First-principles data

- layered hexagonal (held flat) AlN with Sr on 12.5% of the cation sites and Si on 12.5% of the cation sites, stress-free, one quasi-random Al36Sr6Si6N48 cell: r2SCAN+rVV10 (remark: not checked against measurements) unit-cell parameter a 3.388 Å, lattice parameter c 4.321 Å
- B3-type AlN with cation-site occupancies of 8.33% Ga and 8.33% Y, fully relaxed, single Al40Ga4Y4N48 SQS: DFT-PBEsol (remark: not checked against measurements) unit-cell parameter a 4.456 Å
- polar orthorhombic (Pca21) HfO2 with Ca on 3.12% of the cation sites and W on 3.12% of the cation sites, stress-free, one quasi-random Hf30CaWO64 cell: DFT (LDA) (remark: not checked against measurements) unit-cell parameter a 5.185 Å, lattice parameter b 4.982 Å, lattice parameter c 5.004 Å
- B3-type ZnO with cation-site occupancies of 16.7% Na and 16.7% In, fully relaxed, single Zn32Na8In8O48 SQS: r2SCAN+rVV10 (remark: not checked against measurements) unit-cell parameter a 4.677 Å
- rock salt AlN with Be on 8.33% of the cation sites and Ge on 8.33% of the cation sites, stress-free, one quasi-random Al40Be4Ge4N48 cell: DFT-r2SCAN (remark: not checked against measurements) unit-cell parameter a 4.040 Å
- zinc blende AlN with Be on 25% of the cation sites and Zr on 25% of the cation sites, stress-free, one quasi-random Al24Be12Zr12N48 cell: DFT-PBEsol (remark: not checked against measurements) unit-cell parameter a 4.434 Å
- NaTaO3 crystallized in a perovskite lattice, (110)-oriented film under 0% biaxial strain, space group P-1, pseudocubic setting with a ≤ b: DFT-PBEsol (remark: not checked against measurements) cell parameter a 3.888 Å, b 3.895 Å, c 3.890 Å, formula unit volume V_fu 58.91 Å^3, avg. ∠M–X–M (X = anion linking MX₆ octahedra) 158.2 deg, maximum deviation of the cell angles from 90° 0.3 deg
- O-doped layered hexagonal AlN, held flat, with O on 6.25% of anion sites and 2.08% of cation sites vacant for compensation, clamped to the wurtzite phase's (0001) plane at 0% biaxial strain, Al47N45O3 cell: DFT-r2SCAN (remark: not checked against measurements) unit-cell parameter a 3.108 Å, lattice parameter c 4.393 Å
- B4Nb3 in Immm: DFT-PBEsol a-axis lattice constant 3.1309 Å, b 3.2798 Å, c 14.0311 Å [measured: a = 3.137, b = 3.305, c = 14.82 Å (diffraction, on the paper's own axes)]
- rock salt AlN with Zn on 16.7% of the cation sites and Ge on 16.7% of the cation sites, stress-free, one quasi-random Al32Zn8Ge8N48 cell: DFT-r2SCAN (remark: not checked against measurements) unit-cell parameter a 4.110 Å
- IrTa in Pmma: RPBE (remark: the lattice has imaginary phonons at 295 K in one or more functionals) a-axis lattice constant 13.9215 Å, b 2.8911 Å, c 4.8799 Å [measured: a = 13.661, b = 2.83, c = 4.803 Å (diffraction, on the paper's own axes)]
- B3-type AlN with cation-site occupancies of 4.17% B and 4.17% Lu, fully relaxed, single Al44B2Lu2N48 SQS: DFT-PBEsol (remark: not checked against measurements) unit-cell parameter a 4.376 Å
- polar orthorhombic (Pca21) HfO2 with Mg on 6.25% of the cation sites and Nb on 12.5% of the cation sites, stress-free, one quasi-random Hf26Nb4Mg2O64 cell: DFT-r2SCAN (remark: not checked against measurements) unit-cell parameter a 5.240 Å, lattice parameter b 5.003 Å, lattice parameter c 5.044 Å
- perovskite BaTiO3 supercell of 8 formula units with 2 O replaced by N and another 1 O removed, stress-free P1 cell, most stable ordering found, pseudocubic frame with a ≤ b ≤ c: DFT (LDA) (remark: not checked against measurements) cell parameter a 3.933 Å, b 3.955 Å, c 3.991 Å, formula unit volume V_fu 62.08 Å^3, avg. ∠M–X–M (X = anion linking MX₆ octahedra) 172.4 deg, maximum deviation of the cell angles from 90° 0.1 deg
- Ge2PtY in Immm, axes labelled in order of increasing length, a to c: DFT-r2SCAN a-axis lattice constant 4.321 Å, b 8.699 Å, c 16.445 Å
- Zn/Sn co-doped rocksalt AlN with 4.17% Zn and 4.17% Sn on the cation sites, fully relaxed, single Al44Zn2Sn2N48 SQS: DFT-r2SCAN (remark: not checked against measurements) unit-cell parameter a 4.081 Å
- SrZrO3 perovskite (1 In replacing Zr, 1 H interstitial, 8-f.u. cell), stress-free P1 cell, most stable ordering found, pseudocubic frame with a ≤ b ≤ c: r2SCAN+rVV10 (remark: not checked against measurements) cell parameter a 4.096 Å, b 4.111 Å, c 4.125 Å, formula unit volume V_fu 69.44 Å^3, avg. ∠M–X–M (X = anion linking MX₆ octahedra) 154.7 deg, maximum deviation of the cell angles from 90° 0.7 deg
- rock salt Zn0.67Mg0.33O with Sr on 4.17% of the cation sites, stress-free, one quasi-random Zn30Mg16Sr2O48 cell: DFT-PBEsol (remark: not checked against measurements) unit-cell parameter a 4.291 Å
- rutile-phase TiO2 containing 1 W in place of Ti and 2 N in place of O per 16 formula units, lowest-energy ordering among those sampled, stress-free, SG Fmm2, parent rutile axes labelled so that a ≤ b: DFT (LDA) (remark: not checked against measurements) cell parameter a 4.567 Å, b 4.567 Å, c 2.928 Å, formula unit volume V_fu 30.54 Å^3, maximum deviation of the cell angles from 90° 0.2 deg
- Zr-doped layered hexagonal AlN with charge-compensating cation vacancies (Zr on 6.25%, vacancies on 2.08% of cation sites), layers held flat, in-plane cell vectors of the wurtzite phase's (0001) plane scaled by -3% biaxial strain, one special quasi-random Al44Zr3N48 cell: DFT-r2SCAN (remark: not checked against measurements) unit-cell parameter a 3.058 Å, lattice parameter c 4.690 Å
- Sr/Ti co-substituted AlN in the layered hexagonal phase, kept flat, with cation-site fractions of 12.5% and 12.5%, respectively, fully relaxed, single Al36Sr6Ti6N48 SQS: r2SCAN+rVV10 (remark: not checked against measurements) unit-cell parameter a 3.480 Å, lattice parameter c 4.229 Å
- Ca/Hf co-substituted AlN in the layered hexagonal phase, kept flat, with cation-site fractions of 16.7% and 16.7%, respectively, in-plane cell vectors of the wurtzite phase's (0001) plane scaled by +2% biaxial strain, one special quasi-random Al32Ca8Hf8N48 cell: DFT-PBEsol (remark: not checked against measurements) unit-cell parameter a 3.369 Å, lattice parameter c 4.518 Å
- perovskite SrZrO3 with 1 La for Sr and 1 K for Sr in 8 formula units, lowest arrangement found, stress-free, space group Pm, pseudocubic axes a ≤ b ≤ c: DFT (LDA) (remark: not checked against measurements) cell parameter a 4.052 Å, b 4.054 Å, c 4.066 Å, formula unit volume V_fu 66.78 Å^3, avg. ∠M–X–M (X = anion linking MX₆ octahedra) 154.7 deg, maximum deviation of the cell angles from 90° 0.6 deg
- Li/Zr co-doped rocksalt GaN with 8.33% Li and 16.7% Zr on the cation sites, fully relaxed, single Ga36Zr8Li4N48 SQS: DFT-PBEsol (remark: not checked against measurements) unit-cell parameter a 4.314 Å
- Li/V co-doped rocksalt AlN with 8.33% Li and 8.33% V on the cation sites, fully relaxed, single Al40Li4V4N48 SQS: DFT-PBEsol (remark: not checked against measurements) unit-cell parameter a 4.059 Å
- Ruddlesden–Popper (RP) compound Ba4Zr3O10, strained film, (001) orientation, -2% biaxial strain, space group Cmce, axes per the ideal Ruddlesden–Popper cell, a ≤ b: DFT (LDA) (remark: not checked against measurements; the Ruddlesden-Popper cell can't hold tilts that may lower it) cell parameter a 4.067 Å, b 4.067 Å, c 30.302 Å, formula unit volume V_fu 250.64 Å^3, avg. ∠M–X–M (X = anion linking MX₆ octahedra) 168.6 deg
- Pd2Si in P-62m: DFT-r2SCAN a-axis lattice constant 6.468 Å, c 3.505 Å [measured: a = 6.48, c = 3.42 Å (C22)]
- Ca/Nb co-doped rocksalt GaN with 25% Ca and 12.5% Nb on the cation sites, fully relaxed, single Ga30Ca12Nb6N48 SQS: r2SCAN+rVV10 (remark: not checked against measurements) unit-cell parameter a 4.522 Å
- 16-formula-unit anatase TiO2 cell containing 1 substitutional Pb_Ti and 2 interstitial H_i, most stable arrangement identified, C2 cell fully relaxed at 0 GPa, ideal anatase axis convention with a ≤ b: DFT-PBEsol (remark: not checked against measurements) cell parameter a 3.761 Å, b 3.761 Å, c 10.125 Å, formula unit volume V_fu 35.81 Å^3, maximum deviation of the cell angles from 90° 0.2 deg
- Mg/Hf co-substituted GaN in the layered hexagonal phase, kept flat, with cation-site fractions of 8.33% and 8.33%, respectively, in-plane cell vectors of the wurtzite phase's (0001) plane scaled by +2% biaxial strain, one special quasi-random Ga40Mg4Hf4N48 cell: DFT (LDA) (remark: not checked against measurements) unit-cell parameter a 3.267 Å, lattice parameter c 4.754 Å
- rock salt AlN with Mg on 16.7% of the cation sites and Ge on 16.7% of the cation sites, stress-free, one quasi-random Al32Mg8Ge8N48 cell: DFT-PBEsol (remark: not checked against measurements) unit-cell parameter a 4.109 Å
- wurtzite ZnO with Na on 25% of the cation sites and In on 25% of the cation sites, stress-free, one quasi-random Zn24Na12In12O48 cell: DFT-r2SCAN (remark: not checked against measurements) unit-cell parameter a 3.440 Å, lattice parameter c 5.185 Å